Computed values

crystal & symmetry & system & theory & remark & result & experimental value \\
\hline
HfCoZn & Cmcm, no. 63 & +1.5% uniaxial strain along [100] & SevenNet-l3i5 (machine-learned potential) & - & lowest Γ-point phonon frequency excluding acoustic modes (imaginary reported as negative) 88.75 cm^-1 & - \\
BaScAgS2Se & Cmcm & - & rev-vdW-DF2 & - & calculated E$_{gap}$ 1.06 eV & - \\
Cd$_4$Hg$_2$S$_3$TeSe$_2$ & Cm, no. 8 & -2.4% biaxial strain in the (001) plane & Stillinger-Weber (force field) & - & strain energy 11.14 meV atom⁻¹; average in-plane normal stress (+ tensile, − compressive) -2.829 GPa & - \\
Cs$_2$CoCl$_4$F$_2$ & I4/mmm, no. 139 & - & DFT (r2SCAN) & doubtful: two programs disagree under PBEsol & lattice constant a 6.810 Å & - \\
NaTl$_3$Br$_4$ & Cmmm, no. 65 & +1% uniaxial strain along [010] & DFT (PBEsol) & without LO-TO splitting & highest-frequency Γ mode without LO–TO splitting 116 cm^-1 & - \\
YPdSn & P-62m, no. 189 & - & PBEsol+U & - & average DOS within approximately ±0.2 eV of the Fermi level 0.358 states/eV per atom & - \\
PdGaAl & F-43m & - & r2SCAN+rVV10 & - & calculated E$_{gap}$ 0.00 eV & - \\
CsLiZnO2 & I-4m2 & - & r2SCAN+D3(BJ)-ATM & - & mean clamped-ion dielectric constant 3.594; orientationally averaged refractive index in the long-wavelength limit 1.896; birefringence Δn (n$_e$ − n$_o$) -0.037 & - \\
cubic lutetium dihydride & - & - & rMS-RPBEl & - & average DOS within approximately ±0.4 eV of the Fermi level 0.186 states/eV per atom & - \\
SnHfO$_4$ & Pmmm, no. 47 & - & DFT (r2SCAN) & - & enthalpy of formation -2.81 eV per atom & - \\
CuCoP & P4/nmm, no. 129 & - & DFT (r2SCAN) & - & volume per atom 11.8 Å³/atom & - \\
ordered SrSe$_{0.8}$Te$_{0.2}$ & Immm, no. 71 & +1.2% uniaxial strain along [001] & PET-OMat-S (machine-learned potential) & - & strain energy 0.775 meV atom⁻¹; uniaxial stress σ (positive in tension) 0.647 GPa & - \\
In$_3$AlN$_3$As & Cm, no. 8 & - & PET-OMat-S (machine-learned potential) & - & enthalpy of formation -0.17 eV per atom & - \\
Li4Zr2Se3S3 & Cm & - & PET-OMat-S+D3(BJ) (machine-learned potential) & without LO-TO splitting & highest-frequency Γ mode without LO–TO splitting 467 cm^-1 & - \\
ZnGePAs & Cc & - & PET-OMAD-S+D3(BJ) (machine-learned potential) & - & enthalpy of formation -0.12 eV per atom & - \\
Ruddlesden-Popper Sr2TiO4 & I4/mmm & - & PET-OMAD-S (machine-learned potential) & - & volume per atom 13.4 Å³/atom & volume = 13.58 Å³/atom (diffraction) \\
BSi2As & I-42d & +0.5% biaxial strain in the (100) plane & DFT (LDA) & - & lowest Γ-point phonon frequency excluding acoustic modes (imaginary reported as negative) 149.4 cm^-1 & - \\
Ru$_2$AlSi & Fm-3m, no. 225 & +0.5% uniaxial strain along [110] & PET-OMat-S (machine-learned potential) & without LO-TO splitting & highest-frequency Γ mode without LO–TO splitting 343 cm^-1 & - \\
indium monotelluride (InTe) & Fm-3m, no. 225 & - & DFT (r2SCAN) & - & B$_0$ 46 GPa & bulk modulus = 69.7 GPa (6-coordinate) \\
Li$_5$CuO$_2$Te & P4/mmm, no. 123 & - & PET-MAD-S 1.6 (machine-learned potential) & - & G$_{VRH}$ 21.82 GPa; Young's modulus (Voigt–Reuss–Hill average) 56.46 GPa; elastic stiffness c11 81.34 GPa; elastic stiffness c12 17.80 GPa; elastic stiffness c13 35.66 GPa; elastic stiffness c33 69.60 GPa & - \\
MgTi$_5$ & P-6m2, no. 187 & - & DFT (r2SCAN) & - & volume per atom 18.0 Å³/atom & - \\
ZrSn$_2$S$_3$Se$_3$ & P3m1, no. 156 & - & sX-LDA & - & volume per atom 23.7 Å³/atom & - \\
tetragonal zinc diphosphide & - & -2.25% uniaxial strain along [001] & DFT (PBEsol) & - & volume per atom 19.1 Å³/atom & unstrained ZnP2 (P43212): volume = 19.82 Å³/atom (diffraction) \\
Ti$_3$Se$_2$S$_4$ & C2/m, no. 12 & at 2 GPa & DFT (r2SCAN) & - & average DOS within approximately ±0.2 eV of the Fermi level 0.148 states/eV per atom & - \\